Relaxed structures from a DFT study of B on O's site in La2O3 (Ia-3)

They can include metastable forms and reference structures, such as a clean host or a free molecule. Learned potentials proposed many of the starting structures, and made any amorphous part.

A periodic cell (BLa32O47, charge -3), relaxed in r2SCAN with forces of up to 0.12 eV/Å left:
80
Lattice="0 0 -11.3787 0 11.3787 0 11.3787 0 0" pbc="T T T"
La 0.006 0.01 -11.374
La 8.516 2.511 -11.366
La 2.816 3.181 -11.363
La 11.353 5.718 -11.361
La 8.52 8.215 -11.361
O 4.12 1.462 -10.247
O 7.257 4.225 -10.182
O 1.567 7.177 -10.243
O 9.797 9.898 -10.238
O 4.554 9.746 -9.955
O 10.198 1.597 -9.921
O 1.127 4.125 -9.923
O 6.854 7.243 -9.901
O 7.133 1.15 -9.817
O 4.235 4.531 -9.798
O 9.905 6.857 -9.754
O 1.477 10.175 -9.818
La 5.697 2.83 -8.849
La 0.007 8.53 -8.839
La 2.522 5.723 -8.561
La 3.212 11.347 -8.568
La 8.84 11.356 -8.556
La 8.231 5.654 -8.498
La 0.012 2.826 -8.182
La 5.692 8.505 -8.206
O 1.491 1.133 -7.517
O 4.246 6.839 -7.279
O 7.14 10.17 -7.299
O 4.66 1.434 -7.242
O 9.94 4.522 -7.2
O 10.149 9.732 -7.222
O 6.899 4.061 -7.131
O 1.17 7.271 -7.13
O 9.69 1.431 -6.961
O 1.647 4.298 -6.99
O 7.291 7.118 -6.864
O 4.11 9.861 -6.854
La 0.046 0.037 -5.754
La 2.905 2.605 -5.829
La 5.708 5.65 -5.689
La 2.842 8.187 -5.678
La 8.573 8.832 -5.704
La 5.705 11.344 -5.691
La 8.627 3.126 -5.616
La 0.093 5.518 -5.572
O 7.308 1.434 -4.52
O 4.208 4.248 -4.529
O 9.834 7.152 -4.542
O 1.605 9.901 -4.544
B 1.044 1.901 -4.408
O 4.541 7.257 -4.231
O 6.871 9.746 -4.225
O 4.322 1.106 -4.123
O 10.058 4.257 -4.084
O 7.136 4.524 -4.082
O 1.49 6.842 -4.076
O 9.891 10.148 -4.13
La 5.689 2.816 -3.193
La 0.016 8.556 -3.206
La 2.48 0.123 -2.926
La 3.158 5.596 -2.87
La 8.266 11.367 -2.864
La 8.817 5.758 -2.84
La 5.657 8.539 -2.526
La 11.315 2.92 -2.422
O 7.099 6.892 -1.556
O 4.241 10.213 -1.584
O 9.845 1.134 -1.492
O 6.843 1.577 -1.47
O 4.545 4.078 -1.45
O 1.467 4.631 -1.476
O 1.139 9.811 -1.479
O 10.195 7.341 -1.448
O 4.085 7.127 -1.159
O 7.287 9.916 -1.16
O 9.659 4.336 -1.062
O 1.554 1.488 -1.05
La 2.823 8.876 -0.059
La 5.684 -0.001 -0.042
La 5.681 5.683 0

A periodic cell (BLa32O47, charge -1), relaxed in r2SCAN with forces of up to 0.27 eV/Å left:
80
Lattice="0 0 -11.3787 0 11.3787 0 11.3787 0 0" pbc="T T T"
La 2.858 8.829 -11.36
La 8.522 2.479 -11.326
La 2.879 3.184 -11.346
La 0.001 5.704 -11.316
La 0.022 11.329 -11.321
O 4.102 1.448 -10.204
O 7.291 4.203 -10.186
O 1.566 7.183 -10.226
O 9.846 9.855 -10.246
O 10.244 1.557 -9.921
O 1.174 4.092 -9.923
O 6.859 7.259 -9.934
O 4.538 9.783 -9.914
O 7.114 1.139 -9.81
O 4.285 4.519 -9.826
O 9.921 6.863 -9.756
O 1.481 10.186 -9.747
La 5.699 2.834 -8.819
La 0.009 8.518 -8.794
La 2.604 5.74 -8.595
La 8.804 11.295 -8.597
La 3.174 0.001 -8.5
La 8.223 5.669 -8.499
La 5.704 8.518 -8.201
La 0.003 2.844 -8.133
O 9.947 4.567 -7.292
O 7.117 10.188 -7.252
O 1.461 1.131 -7.236
O 4.272 6.865 -7.247
O 9.589 1.359 -7.055
O 4.525 1.578 -7.138
O 6.863 4.088 -7.145
O 1.227 7.269 -7.137
O 10.185 9.799 -7.129
O 1.831 4.282 -7.047
O 7.286 7.14 -6.843
O 4.111 9.91 -6.843
La 5.67 0.004 -5.678
La 11.226 0.146 -5.688
La 2.761 2.617 -5.695
La 8.646 3.059 -5.679
La 0.159 5.532 -5.679
La 5.739 5.662 -5.674
La 2.857 8.223 -5.674
La 8.545 8.829 -5.674
B 11.283 2.89 -4.803
O 4.142 4.223 -4.551
O 7.249 1.436 -4.526
O 9.826 7.109 -4.526
O 1.579 10.008 -4.51
O 4.549 7.268 -4.212
O 6.848 9.782 -4.212
O 4.142 1.166 -4.093
O 10.375 3.957 -4.145
O 7.206 4.5 -4.081
O 1.507 6.868 -4.099
O 9.895 10.176 -4.102
La 5.696 2.827 -3.203
La 0.012 8.525 -3.21
La 8.914 5.666 -2.864
La 8.236 0.009 -2.845
La 3.169 5.656 -2.845
La 2.571 11.292 -2.798
La 5.722 8.503 -2.515
La 11.377 2.821 -2.201
O 7.202 6.824 -1.624
O 4.232 10.196 -1.603
O 9.889 1.071 -1.456
O 6.84 1.576 -1.462
O 4.553 4.081 -1.477
O 1.504 4.593 -1.472
O 10.246 7.269 -1.468
O 1.198 9.751 -1.447
O 1.647 1.417 -1.169
O 9.735 4.249 -1.094
O 4.14 7.128 -1.135
O 7.284 9.901 -1.14
La 5.746 5.651 -0.026
La 8.565 8.175 -0.01
La 5.686 11.371 0

A periodic cell (BLa32O47, charge +1), relaxed in r2SCAN with forces of up to 0.35 eV/Å left:
80
Lattice="0 0 -11.3787 0 11.3787 0 11.3787 0 0" pbc="T T T"
La 0.009 5.704 -11.356
La 5.647 0.031 -11.333
La 8.499 2.576 -11.348
La 0.092 11.376 -11.329
O 4.092 1.491 -10.209
O 7.332 4.224 -10.235
O 1.578 7.185 -10.224
O 9.822 9.948 -10.22
O 10.22 1.615 -10.006
O 1.182 4.139 -9.92
O 6.883 7.278 -9.926
O 4.529 9.807 -9.928
O 7.161 1.198 -9.797
O 4.259 4.573 -9.834
O 9.927 6.879 -9.784
O 1.459 10.24 -9.791
La 5.684 2.89 -8.834
La 0.013 8.53 -8.85
La 8.868 0.027 -8.55
La 2.563 5.724 -8.55
La 3.194 0.012 -8.536
La 8.243 5.698 -8.533
La 0.025 2.892 -8.229
La 5.708 8.542 -8.24
O 1.523 1.246 -7.29
O 9.943 4.544 -7.268
O 4.272 6.88 -7.288
O 7.185 10.204 -7.298
O 4.64 1.483 -7.222
O 6.913 4.121 -7.154
O 1.185 7.301 -7.154
O 10.247 9.825 -7.091
O 9.847 1.464 -6.892
O 1.59 4.281 -6.897
O 7.35 7.197 -6.86
O 4.108 9.904 -6.88
La 3.033 2.746 -5.88
La 0.118 0.038 -5.813
La 8.571 3.162 -5.676
La 0.03 5.693 -5.69
La 5.739 5.719 -5.703
La 2.871 8.218 -5.702
La 8.527 8.848 -5.739
La 5.656 11.368 -5.724
O 7.237 1.465 -4.555
O 1.611 9.957 -4.558
O 4.196 4.275 -4.548
O 9.834 7.272 -4.495
O 10.203 4.173 -4.212
O 4.542 7.285 -4.232
O 6.882 9.745 -4.238
O 4.255 1.163 -4.138
O 7.184 4.543 -4.114
O 1.484 6.872 -4.092
O 10.065 10.557 -3.734
B 10.665 0.315 -3.164
La 5.675 2.885 -3.203
La 0.094 8.498 -3.127
La 2.544 0.051 -2.867
La 3.183 5.676 -2.866
La 8.872 5.723 -2.858
La 7.875 11.359 -2.83
La 0.082 2.981 -2.559
La 5.652 8.496 -2.505
O 10.078 0.826 -2.013
O 7.17 6.87 -1.59
O 4.216 10.264 -1.613
O 4.558 4.126 -1.474
O 1.48 4.611 -1.541
O 10.246 7.285 -1.46
O 6.866 1.614 -1.448
O 1.191 9.803 -1.445
O 1.58 1.516 -1.178
O 9.818 4.175 -1.202
O 4.113 7.16 -1.158
O 7.191 9.912 -1.111
La 2.86 3.208 -0.006
La 5.71 5.702 -0.014
La 8.547 8.231 -0.002
La 2.858 8.863 -0.011

A periodic cell (BLa32O47, charge +1, atomic moments summing to 0.9 μB), relaxed in r2SCAN with forces of up to 0.91 eV/Å left:
80
Lattice="0 0 -11.3787 0 11.3787 0 11.3787 0 0" pbc="T T T"
La 2.871 8.815 -11.36
La 8.512 2.475 -11.34
La 2.896 3.182 -11.346
La 0.016 5.711 -11.326
La 0.015 11.311 -11.328
O 4.111 1.447 -10.213
O 7.295 4.205 -10.2
O 1.576 7.168 -10.219
O 9.832 9.865 -10.234
O 10.248 1.562 -9.93
O 1.173 4.088 -9.924
O 6.868 7.257 -9.934
O 4.537 9.782 -9.921
O 7.13 1.143 -9.811
O 4.273 4.523 -9.822
O 9.931 6.85 -9.765
O 1.48 10.187 -9.763
La 5.694 2.832 -8.857
La 0.008 8.527 -8.83
La 2.594 5.722 -8.586
La 8.814 11.315 -8.587
La 8.226 5.678 -8.524
La 3.177 11.369 -8.524
La 0.006 2.831 -8.173
La 5.705 8.525 -8.215
O 9.939 4.527 -7.255
O 1.464 1.139 -7.231
O 4.259 6.865 -7.25
O 7.133 10.192 -7.248
O 4.52 1.603 -7.14
O 6.857 4.076 -7.147
O 1.199 7.283 -7.139
O 10.208 9.797 -7.126
O 9.644 1.384 -7.01
O 1.75 4.288 -6.985
O 7.291 7.138 -6.856
O 4.109 9.913 -6.854
La 2.851 2.599 -5.75
La 8.505 3.075 -5.756
La 0.117 5.686 -5.757
La 11.263 0.031 -5.73
La 5.726 5.694 -5.679
La 2.873 8.229 -5.68
La 8.526 8.832 -5.678
La 5.665 11.36 -5.681
B 11.271 2.861 -4.8
O 4.143 4.23 -4.554
O 7.238 1.437 -4.544
O 9.833 7.07 -4.544
O 1.577 10.021 -4.52
O 10.482 3.84 -4.257
O 4.546 7.275 -4.219
O 6.846 9.782 -4.216
O 4.118 1.188 -4.111
O 7.241 4.482 -4.113
O 1.492 6.862 -4.124
O 9.906 10.176 -4.112
La 5.692 2.831 -3.189
La 0.015 8.525 -3.194
La 3.181 5.672 -2.845
La 8.887 5.689 -2.836
La 2.588 11.285 -2.784
La 8.226 11.374 -2.845
La 5.724 8.5 -2.514
La 0.013 2.818 -2.149
O 7.213 6.809 -1.637
O 4.233 10.193 -1.613
O 9.909 1.093 -1.489
O 6.844 1.566 -1.473
O 4.552 4.092 -1.478
O 1.496 4.561 -1.503
O 10.232 7.263 -1.477
O 1.207 9.745 -1.454
O 1.639 1.418 -1.176
O 4.139 7.123 -1.154
O 7.289 9.899 -1.158
O 9.776 4.223 -1.138
La 5.74 5.66 -0.022
La 8.557 8.187 -0.005
La 5.696 11.361 0

A periodic cell (BLa32O47, charge +3), relaxed in r2SCAN with forces of up to 0.40 eV/Å left:
80
Lattice="0 0 -11.3787 0 11.3787 0 11.3787 0 0" pbc="T T T"
La 8.564 8.221 -11.371
La 2.87 8.843 -11.356
La 5.666 0.02 -11.334
La 8.491 2.57 -11.348
La 0.019 5.709 -11.338
La 0.086 11.375 -11.328
O 4.106 1.484 -10.206
O 7.341 4.223 -10.239
O 1.585 7.171 -10.213
O 9.834 9.954 -10.232
O 10.223 1.613 -10.014
O 1.188 4.12 -9.914
O 6.879 7.281 -9.923
O 4.518 9.822 -9.913
O 7.17 1.2 -9.809
O 4.266 4.549 -9.796
O 9.937 6.86 -9.781
O 1.46 10.269 -9.772
La 5.726 2.887 -8.87
La 0.004 8.527 -8.875
La 8.851 0.019 -8.569
La 3.19 0.024 -8.549
La 2.552 5.718 -8.544
La 8.234 5.7 -8.532
La 0.011 2.882 -8.224
La 5.693 8.543 -8.242
O 9.934 4.52 -7.271
O 4.272 6.862 -7.28
O 7.14 10.238 -7.281
O 1.515 1.234 -7.179
O 4.557 1.654 -7.168
O 1.193 7.319 -7.166
O 6.902 4.111 -7.141
O 10.194 9.769 -7.121
O 9.854 1.429 -6.895
O 1.592 4.264 -6.854
O 7.333 7.199 -6.854
O 4.095 9.943 -6.885
La 0.088 11.281 -5.896
La 2.994 2.635 -5.818
La 5.645 0 -5.734
La 8.58 3.145 -5.674
La 5.752 5.722 -5.694
La 0.006 5.764 -5.737
La 2.886 8.213 -5.702
La 8.476 8.848 -5.738
O 4.153 4.272 -4.57
O 7.176 1.465 -4.548
O 9.81 7.275 -4.497
O 1.614 9.94 -4.538
O 4.066 1.248 -4.157
O 10.324 4.154 -4.244
O 4.564 7.29 -4.23
O 6.846 9.8 -4.242
O 7.209 4.527 -4.11
O 1.479 6.865 -4.099
O 10.127 10.624 -3.787
B 10.698 0.394 -3.24
La 5.673 2.904 -3.197
La 0.08 8.485 -3.13
La 3.216 5.729 -2.852
La 8.883 5.726 -2.857
La 2.565 11.323 -2.798
La 7.912 11.371 -2.83
La 0.054 3.037 -2.495
La 5.688 8.497 -2.498
O 10.142 0.875 -2.067
O 1.503 4.607 -1.576
O 7.191 6.857 -1.588
O 4.23 10.236 -1.593
O 6.864 1.61 -1.464
O 4.551 4.134 -1.48
O 10.258 7.259 -1.459
O 1.202 9.787 -1.436
O 1.612 1.512 -1.236
O 9.85 4.141 -1.213
O 4.129 7.169 -1.151
O 7.222 9.914 -1.125
La 2.878 3.203 -0.001
La 5.715 5.705 -0.005

A periodic cell (BLa32O47, charge -2, atomic moments summing to 0.6 μB), relaxed in r2SCAN:
80
Lattice="0 0 -11.3787 0 11.3787 0 11.3787 0 0" pbc="T T T"
La 8.518 2.512 -11.374
La 2.82 3.185 -11.372
La 11.361 5.722 -11.367
La 8.521 8.22 -11.364
O 4.109 1.464 -10.244
O 7.266 4.229 -10.192
O 1.567 7.181 -10.241
O 9.802 9.907 -10.24
O 4.547 9.759 -9.953
O 10.21 1.599 -9.927
O 1.131 4.12 -9.931
O 6.854 7.245 -9.902
O 7.131 1.157 -9.824
O 4.233 4.528 -9.799
O 9.909 6.857 -9.762
O 1.474 10.196 -9.808
La 5.701 2.837 -8.862
La 0.003 8.53 -8.847
La 2.522 5.723 -8.563
La 3.207 11.355 -8.561
La 8.832 11.36 -8.565
La 8.231 5.66 -8.502
La 0.015 2.827 -8.192
La 5.693 8.511 -8.21
O 1.499 1.143 -7.424
O 4.246 6.838 -7.278
O 7.137 10.183 -7.295
O 4.636 1.478 -7.222
O 9.951 4.511 -7.207
O 10.159 9.749 -7.208
O 6.889 4.066 -7.134
O 1.17 7.274 -7.135
O 9.707 1.426 -6.968
O 1.664 4.282 -6.982
O 7.29 7.123 -6.861
O 4.109 9.876 -6.857
La 2.927 2.599 -5.809
La 0.019 11.375 -5.773
La 5.719 5.666 -5.688
La 2.846 8.187 -5.683
La 8.563 8.834 -5.705
La 5.7 11.348 -5.688
La 8.627 3.125 -5.621
La 0.083 5.537 -5.587
O 4.166 4.232 -4.559
O 7.296 1.439 -4.523
O 9.834 7.161 -4.541
O 1.611 9.908 -4.538
B 0.941 1.916 -4.401
O 4.546 7.258 -4.228
O 6.869 9.757 -4.228
O 4.282 1.129 -4.126
O 10.056 4.269 -4.102
O 7.126 4.527 -4.083
O 1.49 6.84 -4.084
O 9.908 10.163 -4.143
La 5.692 2.822 -3.191
La 0.015 8.548 -3.204
La 2.483 0.075 -2.891
La 3.166 5.629 -2.859
La 8.264 11.375 -2.868
La 8.817 5.758 -2.843
La 5.664 8.544 -2.526
La 11.302 2.931 -2.436
O 7.101 6.894 -1.556
O 4.225 10.225 -1.603
O 9.852 1.141 -1.502
O 6.842 1.58 -1.477
O 4.535 4.086 -1.462
O 1.47 4.628 -1.504
O 10.197 7.336 -1.452
O 1.149 9.815 -1.479
O 4.087 7.138 -1.159
O 7.28 9.924 -1.165
O 1.57 1.487 -1.113
O 9.699 4.308 -1.093
La 0.004 0.015 -0.003
La 5.68 0.005 -0.041
La 5.683 5.686 0.001
La 2.826 8.875 -0.044

A periodic cell (BLa32O47, atomic moments summing to 0.5 μB), relaxed in r2SCAN with forces of up to 0.46 eV/Å left:
80
Lattice="0 0 -11.3787 0 11.3787 0 11.3787 0 0" pbc="T T T"
La 2.86 8.829 -11.36
La 5.68 11.371 -11.374
La 8.513 2.482 -11.327
La 2.896 3.178 -11.333
La 0.008 5.712 -11.309
La 0.019 11.317 -11.316
O 4.109 1.451 -10.192
O 7.29 4.204 -10.187
O 1.572 7.176 -10.216
O 9.84 9.855 -10.237
O 10.242 1.562 -9.925
O 1.177 4.091 -9.918
O 6.861 7.263 -9.936
O 4.533 9.785 -9.913
O 7.117 1.143 -9.805
O 4.285 4.524 -9.82
O 9.922 6.862 -9.761
O 1.48 10.186 -9.753
La 5.694 2.835 -8.828
La 0.01 8.524 -8.81
La 2.6 5.726 -8.581
La 8.806 11.305 -8.591
La 8.216 5.683 -8.516
La 3.173 11.375 -8.502
La 5.703 8.524 -8.203
La 0.004 2.838 -8.142
O 9.937 4.57 -7.286
O 1.454 1.12 -7.229
O 4.264 6.871 -7.246
O 7.128 10.186 -7.248
O 4.513 1.595 -7.126
O 6.872 4.082 -7.137
O 1.202 7.27 -7.13
O 10.204 9.8 -7.122
O 9.579 1.372 -7.033
O 1.797 4.298 -7.007
O 7.283 7.141 -6.844
O 4.113 9.912 -6.843
La 11.237 0.098 -5.708
La 2.794 2.598 -5.707
La 8.577 3.086 -5.73
La 0.133 5.62 -5.732
La 5.719 5.677 -5.675
La 2.863 8.223 -5.676
La 8.537 8.835 -5.676
La 5.674 11.374 -5.677
B 11.291 2.902 -4.829
O 7.262 1.442 -4.528
O 4.133 4.224 -4.537
O 9.84 7.081 -4.543
O 1.569 10.011 -4.524
O 10.446 3.859 -4.162
O 4.543 7.269 -4.21
O 6.849 9.783 -4.21
O 4.152 1.169 -4.097
O 7.223 4.496 -4.099
O 1.497 6.86 -4.109
O 9.893 10.187 -4.102
La 5.698 2.832 -3.19
La 0.01 8.527 -3.203
La 3.177 5.67 -2.833
La 8.906 5.665 -2.846
La 2.579 11.29 -2.795
La 8.219 11.373 -2.829
La 5.721 8.503 -2.513
La 0.015 2.824 -2.149
O 7.212 6.815 -1.635
O 4.236 10.19 -1.598
O 9.903 1.088 -1.479
O 6.841 1.57 -1.461
O 4.553 4.089 -1.471
O 1.5 4.57 -1.479
O 10.239 7.264 -1.475
O 1.197 9.749 -1.454
O 1.651 1.411 -1.152
O 9.746 4.249 -1.1
O 4.141 7.126 -1.138
O 7.28 9.901 -1.14
La 5.749 5.653 -0.023
La 8.56 8.181 -0.009

A periodic cell (BLa32O47, charge +2, atomic moments summing to 0.3 μB), relaxed in r2SCAN with forces of up to 0.36 eV/Å left:
80
Lattice="0 0 -11.3787 0 11.3787 0 11.3787 0 0" pbc="T T T"
La 8.508 2.57 -11.358
La 0.014 5.702 -11.356
La 2.86 8.854 -11.373
La 5.654 0.023 -11.335
La 0.087 11.372 -11.328
O 4.101 1.487 -10.208
O 7.34 4.221 -10.244
O 1.578 7.181 -10.214
O 9.824 9.948 -10.219
O 10.229 1.614 -10.007
O 1.188 4.133 -9.918
O 6.878 7.275 -9.925
O 4.522 9.816 -9.92
O 7.169 1.2 -9.807
O 4.264 4.554 -9.805
O 9.93 6.873 -9.787
O 1.458 10.252 -9.78
La 5.714 2.884 -8.863
La 0.007 8.531 -8.855
La 8.864 0.027 -8.555
La 2.555 5.729 -8.551
La 3.188 0.023 -8.541
La 8.242 5.699 -8.536
La 0.022 2.89 -8.228
La 5.703 8.546 -8.242
O 9.945 4.535 -7.271
O 4.275 6.872 -7.282
O 7.166 10.225 -7.292
O 1.516 1.238 -7.23
O 4.592 1.582 -7.196
O 6.895 4.123 -7.152
O 1.189 7.307 -7.156
O 10.227 9.811 -7.093
O 9.852 1.456 -6.889
O 1.614 4.275 -6.887
O 7.346 7.202 -6.858
O 4.104 9.929 -6.884
La 3.004 2.677 -5.821
La 0.095 11.365 -5.836
La 5.652 0.005 -5.731
La 8.572 3.16 -5.679
La 0.028 5.718 -5.707
La 5.753 5.733 -5.695
La 2.878 8.221 -5.702
La 8.506 8.851 -5.735
O 7.211 1.469 -4.554
O 4.185 4.277 -4.578
O 9.83 7.27 -4.502
O 1.614 9.96 -4.547
O 4.178 1.204 -4.16
O 10.248 4.162 -4.234
O 4.55 7.286 -4.232
O 6.858 9.768 -4.242
O 7.196 4.541 -4.113
O 1.486 6.868 -4.099
O 10.08 10.57 -3.742
B 10.667 0.337 -3.183
La 5.679 2.896 -3.207
La 0.09 8.49 -3.127
La 3.196 5.694 -2.863
La 8.885 5.718 -2.859
La 2.551 0.006 -2.828
La 7.883 11.361 -2.832
La 0.079 2.991 -2.545
La 5.663 8.492 -2.5
O 10.092 0.839 -2.023
O 1.492 4.607 -1.556
O 7.177 6.857 -1.591
O 4.219 10.252 -1.605
O 6.863 1.615 -1.457
O 4.55 4.126 -1.481
O 10.251 7.274 -1.461
O 1.199 9.798 -1.443
O 1.591 1.51 -1.196
O 9.84 4.159 -1.211
O 4.115 7.159 -1.155
O 7.197 9.909 -1.118
La 2.866 3.206 -0.004
La 5.711 5.702 -0.011
La 8.549 8.224 -0.003

A periodic cell (BLa32O47, charge +5), relaxed in r2SCAN with forces of up to 0.16 eV/Å left:
80
Lattice="0 0 -11.3787 0 11.3787 0 11.3787 0 0" pbc="T T T"
La 2.832 3.235 -11.352
La 5.687 5.738 -11.372
La 8.52 8.239 -11.375
La 11.29 0.018 -11.349
La 8.505 2.548 -11.348
La 11.365 5.737 -11.328
La 2.853 8.826 -11.275
La 5.739 11.374 -11.287
O 4.056 1.471 -10.259
O 7.288 4.284 -10.226
O 1.554 7.19 -10.19
O 9.767 9.946 -10.213
O 10.199 1.587 -9.897
O 1.136 4.123 -9.89
O 6.834 7.328 -9.893
O 7.149 1.206 -9.774
O 4.206 4.58 -9.798
O 9.907 6.893 -9.783
O 1.421 10.288 -9.79
O 4.454 9.836 -9.738
La 5.704 2.928 -8.91
La 11.353 8.547 -8.853
La 8.811 0.012 -8.58
La 3.085 0.106 -8.62
La 2.491 5.716 -8.567
La 8.229 5.699 -8.533
La 11.341 2.876 -8.204
La 5.732 8.456 -8.249
O 9.901 4.515 -7.252
O 7.083 10.198 -7.3
O 4.557 1.669 -7.222
O 4.212 6.891 -7.243
O 1.441 1.216 -7.074
O 6.845 4.12 -7.133
O 1.122 7.27 -7.137
O 10.173 9.815 -7.123
O 1.582 4.268 -6.856
O 9.719 1.44 -6.829
O 7.266 7.147 -6.833
O 3.654 10.277 -6.373
La 2.99 2.704 -5.936
La 5.885 0.098 -5.795
La 11.164 11.332 -5.814
La 8.518 3.199 -5.683
La 5.721 5.693 -5.678
La 11.325 5.701 -5.69
La 2.818 7.993 -5.681
La 8.486 8.824 -5.657
B 3.003 10.872 -5.307
O 3.567 0.591 -4.654
O 1.893 10.266 -4.732
O 7.138 1.526 -4.48
O 4.135 4.116 -4.456
O 9.769 7.164 -4.486
O 6.821 9.872 -4.269
O 10.282 4.03 -4.237
O 4.517 7.221 -4.214
O 7.164 4.556 -4.05
O 1.438 6.922 -4.092
O 9.963 10.244 -4.093
La 5.788 3.003 -3.054
La 11.315 8.505 -3.107
La 8.175 0.03 -2.807
La 3.16 5.712 -2.788
La 8.843 5.732 -2.811
La 5.69 8.542 -2.525
La 2.584 11.332 -2.463
La 11.262 2.983 -2.373
O 9.887 1.212 -1.577
O 1.429 4.576 -1.554
O 7.145 6.889 -1.599
O 10.213 7.322 -1.468
O 1.211 9.804 -1.478
O 4.254 10.25 -1.48
O 6.808 1.587 -1.425
O 4.522 4.162 -1.439
O 1.538 1.534 -1.23
O 9.809 4.245 -1.15
O 7.265 9.937 -1.172
O 4.095 7.199 -1.148

A periodic cell (BLa32O47, charge +4, atomic moments summing to 0.3 μB), relaxed in r2SCAN with forces of up to 0.26 eV/Å left:
80
Lattice="0 0 -11.3787 0 11.3787 0 11.3787 0 0" pbc="T T T"
La 5.675 5.749 -11.366
La 8.511 8.243 -11.371
La 5.724 0.011 -11.301
La 11.292 0.026 -11.345
La 8.507 2.559 -11.349
La 2.822 3.237 -11.346
La 11.355 5.734 -11.34
La 2.839 8.855 -11.304
O 4.066 1.486 -10.244
O 7.27 4.287 -10.22
O 1.556 7.196 -10.199
O 9.757 9.942 -10.204
O 10.189 1.596 -9.895
O 1.129 4.138 -9.888
O 6.832 7.328 -9.884
O 7.14 1.207 -9.769
O 4.203 4.586 -9.795
O 9.903 6.894 -9.78
O 4.463 9.831 -9.768
O 1.424 10.275 -9.795
La 5.688 2.921 -8.889
La 11.353 8.554 -8.847
La 8.823 0.02 -8.57
La 3.094 0.105 -8.614
La 2.484 5.711 -8.563
La 8.228 5.694 -8.531
La 11.342 2.874 -8.212
La 5.722 8.464 -8.244
O 4.214 6.882 -7.252
O 7.095 10.19 -7.318
O 1.436 1.197 -7.17
O 4.543 1.647 -7.202
O 9.907 4.521 -7.242
O 6.857 4.114 -7.13
O 1.111 7.255 -7.135
O 10.185 9.827 -7.123
O 1.583 4.256 -6.852
O 9.726 1.451 -6.822
O 7.266 7.147 -6.839
O 3.704 10.215 -6.41
La 2.908 2.655 -5.852
La 5.91 0.115 -5.812
La 11.213 11.374 -5.787
La 8.527 3.212 -5.671
La 5.718 5.677 -5.68
La 11.324 5.681 -5.666
La 2.814 7.966 -5.688
La 8.509 8.835 -5.665
B 3.082 10.802 -5.319
O 1.951 10.219 -4.763
O 3.691 0.484 -4.654
O 7.17 1.528 -4.474
O 4.143 4.118 -4.477
O 9.777 7.175 -4.491
O 6.838 9.871 -4.275
O 10.195 4.11 -4.187
O 4.519 7.214 -4.216
O 1.441 6.904 -4.082
O 9.968 10.234 -4.095
O 7.141 4.556 -4.037
La 5.774 2.988 -3.07
La 11.314 8.505 -3.113
La 8.187 0.024 -2.808
La 3.165 5.695 -2.79
La 8.835 5.741 -2.81
La 2.523 0.02 -2.513
La 5.676 8.563 -2.533
La 11.284 2.967 -2.395
O 9.879 1.212 -1.569
O 7.124 6.908 -1.587
O 1.434 4.582 -1.544
O 10.209 7.341 -1.464
O 1.191 9.828 -1.5
O 4.225 10.295 -1.512
O 6.813 1.597 -1.433
O 4.531 4.16 -1.44
O 4.085 7.21 -1.157
O 7.255 9.943 -1.168
O 1.518 1.531 -1.121
O 9.777 4.272 -1.138

A periodic cell (BLa32O47, charge +3), relaxed in r2SCAN with forces of up to 0.31 eV/Å left:
80
Lattice="0 0 -11.3787 0 11.3787 0 11.3787 0 0" pbc="T T T"
La 2.819 3.233 -11.357
La 5.671 5.753 -11.367
La 8.508 8.251 -11.369
La 5.719 0.022 -11.311
La 11.291 0.031 -11.347
La 8.501 2.569 -11.347
La 11.352 5.737 -11.335
La 2.826 8.868 -11.326
O 4.072 1.495 -10.243
O 7.261 4.29 -10.206
O 1.56 7.2 -10.197
O 9.752 9.939 -10.197
O 10.177 1.6 -9.89
O 1.126 4.138 -9.888
O 6.834 7.329 -9.882
O 7.134 1.209 -9.768
O 4.2 4.593 -9.804
O 9.9 6.899 -9.774
O 4.469 9.827 -9.788
O 1.423 10.265 -9.797
La 5.676 2.919 -8.869
La 11.357 8.554 -8.839
La 8.822 0.02 -8.565
La 3.101 0.106 -8.613
La 2.483 5.7 -8.563
La 8.233 5.693 -8.523
La 11.348 2.869 -8.206
La 5.719 8.468 -8.246
O 4.213 6.886 -7.261
O 7.101 10.177 -7.322
O 1.443 1.196 -7.209
O 4.588 1.574 -7.22
O 9.907 4.518 -7.226
O 6.871 4.11 -7.122
O 1.103 7.241 -7.13
O 10.186 9.828 -7.127
O 1.578 4.253 -6.855
O 9.723 1.447 -6.828
O 7.27 7.148 -6.849
O 3.708 10.181 -6.432
La 11.239 0.016 -5.784
La 5.915 0.106 -5.813
La 2.917 2.681 -5.849
La 8.535 3.202 -5.651
La 5.725 5.676 -5.678
La 2.807 7.951 -5.688
La 8.526 8.833 -5.669
La 11.331 5.651 -5.642
B 3.097 10.771 -5.332
O 1.96 10.197 -4.778
O 3.723 0.436 -4.666
O 7.17 1.524 -4.469
O 4.17 4.142 -4.508
O 9.779 7.173 -4.487
O 6.856 9.855 -4.27
O 4.517 7.215 -4.217
O 10.147 4.144 -4.15
O 1.44 6.902 -4.072
O 9.97 10.227 -4.103
O 7.13 4.557 -4.033
La 5.755 2.981 -3.067
La 11.315 8.512 -3.114
La 8.199 0.03 -2.813
La 3.159 5.676 -2.801
La 8.819 5.745 -2.801
La 2.515 0.058 -2.541
La 5.664 8.574 -2.539
La 11.291 2.972 -2.401
O 9.87 1.217 -1.558
O 7.112 6.928 -1.582
O 1.433 4.599 -1.519
O 10.206 7.354 -1.46
O 1.177 9.845 -1.509
O 4.22 10.306 -1.522
O 6.814 1.604 -1.437
O 4.547 4.176 -1.442
O 4.077 7.212 -1.164
O 7.256 9.953 -1.17
O 1.496 1.526 -1.073
O 9.754 4.296 -1.115
